Computed values

Task: estimate the r2SCAN meta-GGA result for Sc3TlN [Pm-3m].
Answer: net moment 0.0 μB/atom

Task: estimate the DFT (PBEsol) result for the (021) surface of Ta11RuSi24 [C2].
Answer: surface energy 2.4 J/m2

Q: What does r2SCAN meta-GGA give for BiPtSe [P213]?
A: The density is 11.66 g/cm³, the energy above competing phases is -22 meV/atom, the cohesive energy is 3.89 eV/atom and the states at Fermi level is 0.47 per eV per atom.

Q: What does r2SCAN meta-GGA give for Hg2ZnTe3 [Cc]?
A: The density is 7.14 g/cm³, the energy above competing phases is 6 meV/atom and the cohesive energy is 1.85 eV/atom.

Task: estimate the HSE06 hybrid DFT result for hafnium nitride chloride [R-3m].
Answer: theoretical band gap 3.2 eV
Measurements on it find a band gap of 3.5 eV (β, indirect, approximate).

Q: What does r2SCAN meta-GGA give for PrNi2Ge2 [I4/mmm]?
A: The density is 7.93 g/cm³, the energy above competing phases is -48 meV/atom and the states at Fermi level is 0.68 per eV per atom.

Q: What does r²SCAN+rVV10 give for Cu2ZrSe3 [C2/m]?
A: The net moment is 0.0 μB/atom.

Task: estimate the r²SCANh result for Zn7BeTe8O32 [C2].
Answer: theoretical band gap with spin-orbit coupling 2.74 eV, density 6.31 g/cm³ and energy above competing phases 28 meV/atom

Task: estimate the r2SCAN meta-GGA result for the (110) Heusler Co2FeGa surface (remark: on (110), N next to Co and Fe, H to Co).
Answer: barrier to splitting adsorbed NH3 in r2SCAN 0.85 eV, barrier to splitting gaseous NH3 in r2SCAN 0.18 eV and transition-state energy for splitting NH3 in r2SCAN 0.178 eV

Task: estimate the r²SCAN+D4 result for rhombohedral Sb2Te3 [R-3m].
Answer: exfoliation energy 16.5 meV/Å²

Q: What does r2SCAN meta-GGA give for Li2(BF4)F [C2/c]?
A: The energy of formation is -3.1 eV/atom.

Task: estimate the r2SCAN meta-GGA result for HgS2O7 [P-1].
Answer: volume 15 Å³/atom

Task: estimate the r2SCAN meta-GGA result for CaMoO3 [Pnma] (bands: r2scan).
Answer: width W of the frontier d bands 3.04 eV, strongest hopping in the frontier d bands 0.378 eV and spread of the frontier d orbitals' levels 0.24 eV

Task: estimate the r2SCAN meta-GGA result for TaIrZn [Cmcm].
Answer: volume 15 Å³/atom

Task: estimate the r²SCAN+rVV10 result for lead sulfide [Pnma].
Answer: volume 26 Å³/atom
Experiment gives PbS (Fm-3m) a volume of 26.06 Å³/atom (250 K, diffraction).

Q: What does r2SCAN meta-GGA give for Ti4CN3 [R-3m]?
A: The shear modulus is 205 GPa and the Young's modulus is 498 GPa.

Q: What does the study of adsorption in HSE06+D4 (starting from r²SCAN's structures) give for the (0001) CsAg surface [R-3m]?
A: The adsorption energy of COOH by HSE06+D4 is -1.22 eV, the adsorption energy of COOH less that of HCOO by HSE06+D4 is 1.84 eV and the adsorption energy of HCOO by HSE06+D4 is -3.06 eV.

Task: estimate the G0W0 with spin-orbit coupling result for o-zirconium(IV) nitride.
Answer: theoretical band gap 1.9 eV
In the lab, it shows a band gap of 1.8 eV (optical absorption).

Q: What does r2SCAN meta-GGA give for CaRh3Ga2 [P6/mmm]?
A: The theoretical band gap is 0.0 eV.

Task: estimate the r2SCAN meta-GGA result for Sr3MgIrO6 [R-3c].
Answer: density 6.41 g/cm³, energy above competing phases -6 meV/atom and cohesive energy 5.34 eV/atom

Task: estimate the the RPA on parting layers (on PBEsol's orbitals, with r²SCAN+D4's spacing and relaxation) result for silicon arsenide [P-3m1].
Answer: exfoliation energy by the RPA 15.8 meV/Å²

Task: estimate the r²SCAN+rVV10 result for the (213) Tl9SbTe6 surface [I4].
Answer: surface energy 0.4 J/m2

Task: estimate the r2SCAN meta-GGA result for ThTiSi3 [P63/mmc].
Answer: bulk modulus 124 GPa

Task: estimate the r2SCAN meta-GGA result for ThRu2Si2 [I4/mmm].
Answer: shear modulus 97 GPa and Young's modulus 245 GPa

Q: What does r2SCAN meta-GGA give for Ti4NbIn3 [I4/mmm]?
A: The bulk modulus is 117 GPa.

Q: What does r2SCAN meta-GGA give for Ta8Nb3W2 [P-1]?
A: The net moment is 0.0 μB/atom.

Task: estimate the r2SCAN meta-GGA result for linnaeite (tricobalt tetrasulfide).
Answer: largest atomic moment 2.02 μB, magnetisation 0.00 T and lead of parallel spins over the best other order -123 meV per magnetic atom

Q: What does RPBE give for the (001) Mn2Co3Ga surface [Immm] (remark: on (001), next to Co, Ga and Mn)?
A: The energy of N2's fragments side by side in RPBE is -0.33 eV.

Task: estimate the r2SCAN meta-GGA result for TiGa3 [Pm-3m].
Answer: volume 15 Å³/atom
When TiGa3 (I4/mmm) is measured, the volume is 15.67 Å³/atom (diffraction).

Task: estimate the r2SCAN meta-GGA result for tau-Ti2Co21B6.
Answer: bulk modulus 237 GPa

Task: estimate the r2SCAN meta-GGA result for YScSe3 [Cmcm].
Answer: bulk modulus 75 GPa

Q: What does a hybrid's calculation of manganese's light (HSE06 ΔSCF on r²SCAN+U's structure, scaled to measurement) give for zinc-blende ZnS?
A: The energy of Mn²⁺'s emission is 2.13 eV.